Computed values

GGA-PBEsol run on C2NbTa(11-20) [#166], 6.3 Å film finished: mean distance to the nearest neighbour = 2.122 Å, distance between the film's outermost nuclei = 4.712 Å, shortest distance between two atoms = 2.066 Å
LAK run on Bi2GeSb2SnTe8 [#12] (remark: doubtful: it includes the strain energy of another functional's geometry) finished: formation energy = 0.11 eV/atom
PET-OMat-S (machine-learned potential) run on BrCl3H4Sr4 [#107] finished: transverse speed of sound in a polycrystal = 2.471 km/s, elastic Debye temperature = 297.6 K
GFN1-xTB (tight binding) run on NbS4W [#187], neutral tungsten vacancy, 24-atom cell finished: density of states within about 0.4 eV of the Fermi level = 0.735 states/eV per atom
DFT-LDA run on ClFTi(11-20) [#194], 6.1 Å film finished: surface energy = -0.16 J/m2
HSE run on IrSi [P213], (001) surface, 4.7 Å film (remark: doubtful: the step to a band edge, which was taken from another method's bands, may not hold here) finished: electron affinity = 4.67 eV
DFT-LDA run on Zn5S3Se2 [R3m], (11-20) surface, 7.7 Å film finished: ionization potential = 6.13 eV
HSE run on CrPt3Se8 [#10], two-dimensional structure, 2 layers finished: largest spin moment on one atom = 3.118 μB
WC run on SrAu2 [P6/mmm], (11-20) surface, 4.8 Å film finished: work function = 4.33 eV
GGA-PBE run on N5Ta4(001) [#87], 4.3 Å film finished: surface energy = 1.30 J/m2
HSE06@PBE run on KS2Y(11-20) [#166], 8.1 Å film finished: ionization potential = 5.40 eV
GGA-PBE run on Co4GeSi3 [#146], neutral antisite silicon on the cobalt sublattice (next to 6 Co, 1 Ge and 6 Si), 32-atom cell, from the pure elements (remark: doubtful: it includes the strain energy of another functional's geometry) finished: formation energy = 3.62 eV
GGA-PBEsol run on Pb2SeTe(110) [#26], 15.9 Å film finished: theoretical smallest direct gap = 0.263 eV [experimental value: bulk PbSe0.5Te0.5 (alloy, Fm-3m): band gap = 0.3 eV (300 K, optical gap)]
DFT-LDA run on Al4Ga3P7 [#160], neutral copper interstitial, 42-atom cell, from the pure elements (remark: doubtful: it includes the strain energy of another functional's geometry) finished: formation energy = 1.77 eV
HSE run on Br2CdCl2Mn, two-dimensional structure finished: ionization potential = 7.58 eV
rigid-ion Morse (force field) run on ilmenite-type ZnSnO3 [R-3], (0001) surface, 4.7 Å film finished: surface energy = 0.80 J/m2
GGA-PBEsol run on GeSiTi, slab model of the (001) surface, about 9 Å thick (on the ordered crystal's own axes), with Pd for the outermost Ge finished: mean distance to the nearest neighbour = 2.541 Å, height between the outermost atoms = 6.827 Å, distance from a replaced site to the nearest atom of the rest of the film = 2.651 Å
MACE-MPA-0 (machine-learned potential) run on strontium lanthanum gallate [#107], neutral oxygen vacancy (next to 2 Ga), 35-atom cell, from the pure elements finished: formation energy = 5.00 eV
GGA-PBEsol run on SbTe2 [#164], neutral antimony vacancy, 27-atom cell finished: density of states within about 0.4 eV of the Fermi level = 0.659 states/eV per atom
DFT-LDA run on AsIn4N2Sb [#25] finished: density of states within about 0.4 eV of the Fermi level = 0.243 states/eV per atom
GGA-PBE run on C2Nb3V [#156], carbon-site nitrogen (next to 6 Nb), 25% N finished: lattice constant a = 3.089 Å, lattice constant c = 9.662 Å, mean distance from the doped site to its 6 nearest neighbours = 2.162 Å, change in volume per atom = -0.758 %
optB88-vdW run on LaRhGe3 [I4mm] finished: density of states within about 0.2 eV of the Fermi level = 0.338 states/eV per atom
PET-OMAD-S+D3(BJ) (machine-learned potential) run on GaSe [P-6m2], sheet, 1 layer finished: cleavage energy = 0.48 J/m2
MACE-MPA-0+D3(BJ) (machine-learned potential) run on Al2LaO6Y [#123] finished: volume = 10.5 Å³/atom
rVV10 run on beta-tin silicon, substitutional gallium, 1 in 32 finished: density of states within about 0.4 eV of the Fermi level = 0.367 states/eV per atom
GGA-PBE run on AgAuP2Sr2 [#187], neutral antisite phosphorus on the gold sublattice, 24-atom cell, from the pure elements finished: formation energy = 1.32 eV
r²SCAN+rVV10 run on Bi2STe2 [#166], two-dimensional structure, 1 layer finished: electron affinity = 4.39 eV
GGA-PBE run on Al4CdO8Zn [#216] finished: theoretical widest gap near the Fermi level = 3.109 eV, theoretical gap between filled and empty levels = 3.109 eV
PBE+D3(BJ) run on CuO2Sn [#99], two-dimensional structure, 2 layers (remark: doubtful) finished: work function = 5.17 eV
GGA-PBE run on NbReSi4(100) [#12], 15.8 Å film finished: surface energy = 1.92 J/m2
GGA-PBE run on AgBiCrMoO8 [I-4] finished: energy of mixing from AgBiCr2O8 and AgBiMo2O8 in the I-4 structure = -3.792 meV/atom
GGA-PBE run on hexagonal diamond Sn [P63/mmc] finished: volume = 36.7 Å³/atom [experimental value: Sn (I41/amd): volume = 27.06 Å³/atom (298 K, diffraction)]